Calculated properties

PET-MAD-S 1.6 (machine-learned potential) gives a sheet of GaTe (remark: without LO-TO splitting) a highest Γ-point phonon frequency of 289 cm^-1.

DFT (PBE) gives Mn$_{2}$SeTe in No. 187 a lattice parameter a of 3.929 Å, a unit-cell parameter c of 6.366 Å, a ρ$_{calc}$ of 6.173 g/cm^3 and a nearest-neighbor distance averaged over all atoms of 2.740 Å.

DFT (PBE) predicts that NiHI in P63/mmc (-0.75% uniaxial strain along [0001]) has a mean transverse normal strain of 0.100 %.

DFT (PBE) predicts that HfZr$_{3}$O$_{8}$ in No. 115 (+1.2% uniaxial strain along [001]) (remark: doubtful) has a m$_{h}$* (harmonic average over directions) of 1.320 m_0.

DFT (PBEsol) gives ScBiFe$_{2}$O$_{6}$ in No. 146 (spins alternating (0001) planes) a largest on-site spin moment of 3.635 μ_B.

MACE-MPA-0+D3(BJ) (machine-learned potential) predicts that Cs$_{2}$HgS$_{2}$O$_{6}$ in No. 166 has an elastic stiffness c44 of 7.93 GPa, a VRH Poisson's ratio of 0.409, a longitudinal wave velocity of the polycrystalline aggregate of 3.040 km s⁻¹, an aggregate shear-wave velocity V$_{S}$ of 1.195 km s⁻¹ and a Debye temperature from elastic constants of 151.9 K.

DFT (PBEsol) gives Sc3Si2N3O4 in I-4m2 (at 2.5 GPa) a calculated minimum vertical band gap of 2.334 eV.

MACE-MPA-0 (machine-learned potential) predicts that cubic GeTe in Fm-3m has a volume per atom of 27.1 Å^3/atom. Experiment gives GeTe (Fm-3m) a volume of 27.27 Å³/atom (diffraction).

optB86b-vdW gives In4Ga4S3Se5 in P3m1 (remark: doubtful: it includes the strain energy of another functional's geometry) a formation energy from the elements of -0.55 eV atom⁻¹.

rev-vdW-DF2 predicts that CdCuO$_{2}$ in No. 123 has an electronic density of states near the Fermi level (within about 0.2 eV) of 0.194 states/eV per atom and a mean magnitude of the group velocity on the Fermi surface of 6.134 10⁵ m/s.

PET-OMat-S (machine-learned potential) gives FeNiB in No. 46 (+2.4% biaxial strain in the (001) plane) a volume per atom of 9.1 Å^3/atom.

rVV10 gives MgSnO$_{2}$ in No. 99 (on the lattice of CdSnO2) (remark: doubtful) an average electron effective mass of 0.55 m_0.

MACE-MPA-0 (machine-learned potential) predicts that Fe$_{2}$Pt$_{3}$Ni$_{3}$ in No. 65 (-3% uniaxial strain along [010]) has an elastic strain energy of 6.964 meV atom⁻¹ and a σ$_{uniaxial}$ (tensile > 0) of -5.280 GPa.

DFT (PBEsol) predicts that stishovite (SiO$_{2}$) in No. 136 has a formation energy from the elements of -2.74 eV atom⁻¹. As measured, it has a formation enthalpy of -874.4 kJ/mol (stishovite, 298 K).

DFT (PBE) predicts that HfNbO4 in #141 ((100)-plane biaxial strain: +0.75%) has a volume per atom of 10.8 Å^3/atom.

DFT (PBE) predicts that HfSnS$_{4}$ in No. 59 has an average electron effective mass of 0.28 m_0.